| crystal | symmetry | system | theory | remark | result | lab value |
|---|---|---|---|---|---|---|
| aluminum vanadate | Cmm2 | - | r2SCAN | - | volume 9 Å³ per atom | - |
| OsGa2 | Fddd | - | HSEsol | - | ΔEf -0.3 eV/atom | - |
| CsSn2I5 | C2/m | - | r2SCAN+rVV10 | - | ρ 4.64 g/cm³; E_compound − E_competing phases 42 meV atom⁻¹; E_coh per atom 2.67 eV/atom | - |
| BiAsO4 | I41/a | - | r2SCAN | - | bulk modulus B0 143 GPa | - |
| MgZrH4 | R3m | - | r2SCAN | - | net magnetization 0.0 μB per atom | - |
| CoBe4Al | P-6m2 | - | r2SCAN | - | ρ 3.80 g/cm³; E_compound − E_competing phases 93 meV atom⁻¹; E_coh per atom 4.15 eV/atom; density of states at the Fermi level 0.09 per eV per atom | - |
| Li5GeP3 | Imm2 | - | r2SCAN | - | modulus of rigidity 37 GPa; Young modulus 86 GPa | - |
| PbSn2GeTe4 | Cm | temperature: 600, carriers: electrons, doping: 19 | phonons at Γ and the response to a field (r2SCAN+rVV10) | - | relative permittivity εr (static, AMSET input) 166.6; effective POP energy 16 meV | - |
| Cu2Ge | Pnma | - | r2SCAN | - | bulk modulus B0 107 GPa | - |
| CrRh3O6 | R3 | temperature: 300 | HSE06 | without scattering by spins | highest principal lattice thermal conductivity at 300 K from the Peierls–Boltzmann equation with the HSE06 hybrid functional 69.13 W m⁻¹ K⁻¹; average isotopically pure lattice thermal conductivity at 300 K (BTE, HSE06) 64.94 W m⁻¹ K⁻¹; lattice thermal conductivity along the a axis at 300 K from the Boltzmann transport equation with HSE06 62.57 W m⁻¹ K⁻¹; lattice contribution to the thermal conductivity along b at 300 K (Boltzmann transport, HSE06 hybrid functional) 62.57 W m⁻¹ K⁻¹; HSE06 lattice thermal conductivity κ_lat in the c direction at 300 K from the phonon Boltzmann equation 69.13 W m⁻¹ K⁻¹ | - |
| Ca3Rh5In(01-11) | P-3m1 | - | r2SCAN | - | work function 3.4 eV | - |
| HgCd3Sb3As2P3 | P21 | temperature: 600, bands: hse06, carriers: electrons, doping: 19 | strained cells' levels (r2SCAN, without spin-orbit coupling) | - | conduction-band deformation potential 1.6 eV | - |
| Y2IrO6 | P21/c | - | r2SCAN, with HSE06's ε∞ | - | static k value 16 | - |
| LiVO2 | C2/m | - | r2SCAN+U | - | bulk modulus B0 130 GPa | - |
| MgPd2Sn | Fm-3m | - | r2SCAN | - | minimum principal-axis plasma energy ħω_p,min 7.56 eV; principal plasma energy ratio ħω_p,mid/ħω_p,max 1; solar absorptance of a flat surface 29 %; visible light transmittance of a film 10 nm thick 74 %; localized surface plasmon resonance quality factor −ε1/ε2 at 633 nm 2.30; reflectance at 633 nm 74 % | - |
| Li2HfV6N9 | P63/mcm | - | r2SCAN | the magnetic order is undecided | net magnetization 0.0 μB per atom | - |
| AgGaTeS | Pna21 | - | HSE06 | - | computed band gap Eg 1.9 eV | - |
| Li2Ga3N3H2 | R3m | - | HSE06 | - | computed smallest direct gap 3.48 eV; ρ 4.17 g/cm³; E_compound − E_competing phases 51 meV atom⁻¹ | - |
| CuGaGe2N4 | I-4 | - | r2SCAN+rVV10 | - | bulk modulus B0 202 GPa | - |
| Gd2Mn2Ni6Cu9 | R-3m | - | r2SCAN | - | volume 13 Å³ per atom | - |
| VBrF2 | C2/m | - | r2SCAN+U+rVV10 | - | computed monolayer Eg,dir − Eg 0.00 eV; isolated-layer ionization energy IE (work function if metallic) 6.85 eV; vacuum potential step across an isolated monolayer 0.00 eV; computed ΔEg (free-standing 1L − bulk) 0.10 eV; net magnetic moment per unit area of a freestanding monolayer 0 μB per nm² | - |
| Li2RhAs | F-43m | - | PBEsol | - | ρ 6.24 g/cm³; density of states at the Fermi level 0.49 per eV per atom | - |
| ZrTiRu4Ge2 | P4/mmm | temperature: 300 | Boltzmann equation in r2SCAN | - | avg. lattice thermal conductivity (LTC) at 300 K with the r2SCAN meta-GGA 17.3 W m⁻¹ K⁻¹; lowest principal lattice thermal conductivity at 300 K from the phonon Boltzmann equation with r2SCAN force constants 16.87 W m⁻¹ K⁻¹; max-to-min anisotropy ratio of the phonon thermal conductivity at 300 K from r²SCAN BTE calculations 1.04; mean ratio of phonon line width to phonon frequency at 300 K (DFT-BTE, r2SCAN) 0.30 %; proportion of κL due to wave-like phonon tunnelling at 300 K (Boltzmann equation, r2SCAN) 1.00 % | - |
| lithium niobate-type magnesium titanate | - | - | r2SCAN | - | bulk modulus B0 176 GPa | MgTiO3 (R-3): bulk modulus 161 GPa (single crystal, high-pressure single-crystal X-ray diffraction) |
| open-framework silicon (Si24) | - | - | r2SCAN | - | maximum directional lattice thermal conductivity at 300 K from the Boltzmann transport equation with r2SCAN 92.00 W m⁻¹ K⁻¹ | - |
| SiO2 | Pm | - | HSE06 | - | computed band gap Eg 7.5 eV | SiO2 (quartz, P3121): band gap 9.0 eV (approximate) |
| YCuTe2 | P3m1 | temperature: 300, mass of: Cu, mass: 107.9 | Boltzmann equation in r2SCAN, with Cu's mass set to 107.9 | - | relative coherence contribution to the lattice thermal conductivity at 300 K (BTE, r2SCAN, one element's mass changed) 3.06 %; Γ_4ph/Γ_total of heat-carrying phonons at 300 K (r2SCAN, BTE, mass of one element changed) 10.4 %; Λ50 at 300 K (phonon BTE, r2SCAN, mass of one element changed) 66.7 nm; κph,a (300 K, r2SCAN BTE, modified mass for one atomic species) 3.12 W m⁻¹ K⁻¹; r2SCAN lattice thermal conductivity κ_lat in the b direction at 300 K from the Boltzmann transport equation with one element's mass altered 3.12 W m⁻¹ K⁻¹; lattice thermal conductivity along the c axis at 300 K (BTE, r2SCAN, one element's mass modified) 2.42 W m⁻¹ K⁻¹ | - |
| La3Zn2N3 | I4/mmm | - | r2SCAN | - | hyperbolic window width ΔE 0.00 eV; metric chroma (C*) 8; L* value 64; CIE a* 0.00; b* value 8; minimum principal-axis plasma energy ħω_p,min 1.45 eV | - |
| Nd10Bi5O11 | I4/m | - | r2SCAN+rVV10 | 4f moments left out; the magnetic order is undecided | largest atom-resolved magnetic moment 0.21 μB; saturation magnetization 0.01 T; abs((N_↑ − N_↓)/(N_↑ + N_↓)) at EF 27 % | - |
| La3SnO | Pm-3m | - | the Boltzmann equation for a metal (r2SCAN, scaled by Ziman's formula, with PBEsol's spin-orbit correction) | - | electrical resistivity due to phonon scattering at 77 K in the Ziman approximation, using r2SCAN with any correction for spin-orbit interaction 8.70 μΩ cm | - |
| TaW2GeSi5 | C2 | - | Meep, on r2SCAN | a lower bound | WGP ER (λ = 365 nm) 67.6 dB | - |
| ThTiO4 | I41/a | - | HSE06 | - | computed smallest direct gap 5.56 eV | - |